- Ga4AlP2As3 (R3m, rhombohedral), (0001)-plane biaxial strain: -1.5%: AK13 calculated band gap 1.97 eV
- LiPr2S3H (Immm, orthorhombic): v2-sregTM calculated band gap 0.00 eV
- PdP2 (C2/c): evGW0@r2SCAN calculated band gap 0.56 eV [lab value: band gap = 0.65 eV]
- RaMgPH (P3m1, trigonal): PBEsol+SOC calculated band gap 1.80 eV
- MoPt3 (P4/mmm, tetragonal): MS-PBEl calculated band gap 0.00 eV
- CdPSeTe2 (C2/m): DFT-LDA calculated band gap 0.45 eV
- Mo2Ru3Ni (P-6m2): HSEsol calculated band gap 0.00 eV
- MoRu2 (P63/mmc, hexagonal): HSE06 hybrid DFT calculated band gap 0.00 eV
- CoMn3Ni4 (P4/mmm, tetragonal), under uniaxial strain of +2.4% in the [110] direction, other dimensions fixed: DFT-LDA (remark: not the ground state) calculated band gap 0.00 eV
- Cs2Al2P2S (C2/m), -2% biaxial strain in the (001) plane: HSE06 hybrid DFT calculated band gap 2.56 eV
- MgZn2O3 (I4/mmm, tetragonal), at a pressure of 1.5 GPa: WC calculated band gap 1.53 eV [lab value: MgZn2O3 (alloy, P63mc): band gap = 3.99 eV (film, optical transmission)]
- Ge3S5Se (Cm, monoclinic), (001)-plane biaxial strain: +3%: DSH calculated band gap 1.33 eV
- Ti3TaZn2 (P-3m1): rev-vdW-DF2 calculated band gap 0.00 eV
- NbWAl (Fmm2): HSE06 hybrid DFT calculated band gap 0.00 eV
- Pb2Cd2SSe3 (R3m, rhombohedral): DFT (PBEsol) calculated band gap 0.30 eV
- InPS3Se (P1, triclinic): HSE06 hybrid DFT calculated band gap 3.17 eV
- Li4Ag4Se3S (Cm): HSE06 hybrid DFT calculated band gap 1.62 eV
- germanium carbide (P42/mnm, tetragonal), in the SiC lattice: HSE06 hybrid DFT calculated band gap 2.92 eV
- MgYNi2Bi2 (P-3m1): PBEsol+DMFT calculated band gap 0.00 eV
- B3 aluminum antimonide, (110) plane strained biaxially by +2.4%, remaining dimensions unchanged: N12-SX calculated band gap 1.70 eV [lab value: unstrained AlSb (sphalerite, F-43m): band gap = 1.6 eV (298 K)]
- TiCr2 (Fd-3m), -0.5% uniaxial strain along [111]: DFT-LDA calculated band gap 0.00 eV
- CoNi3Cu2In2 (Fmmm, orthorhombic): DFT (PBEsol) calculated band gap 0.00 eV
- ScZrP (P4/nmm): rVV10 calculated band gap 0.00 eV
- Ru5Ga (Cmmm, orthorhombic), in the Fe5Ga lattice: r2SCAN meta-GGA calculated band gap 0.00 eV
- ZrTiSi2O8 (Immm): LDA+U calculated band gap 1.29 eV
- MgZn2Te3 (P3m1, trigonal): M06-HF calculated band gap 7.37 eV
- TiGe (Pnma, orthorhombic), in the TiSi lattice: HSE06 hybrid DFT calculated band gap 0.00 eV
- Co3Si (P63/mmc, hexagonal), under uniaxial strain of +2.4% in the [0001] direction, other dimensions fixed: HSE06 hybrid DFT calculated band gap 0.00 eV [lab value: unstrained Co3Si (phase not stated): band gap = 0 eV (metallic, no gap)]
- MgZn5Se4Te2 (P3m1, trigonal): SCAN0 calculated band gap 2.51 eV
- Ge3S2SeTe3 (R3), on the lattice of Hf3S2SeTe3: HSE06 hybrid DFT calculated band gap 0.00 eV
- Zr2TaIr (P42/mmc, tetragonal): DFT (PBEsol) calculated band gap 0.00 eV
- KCs4CuO2Se (P4/mmm, tetragonal): HSE06 hybrid DFT calculated band gap 2.07 eV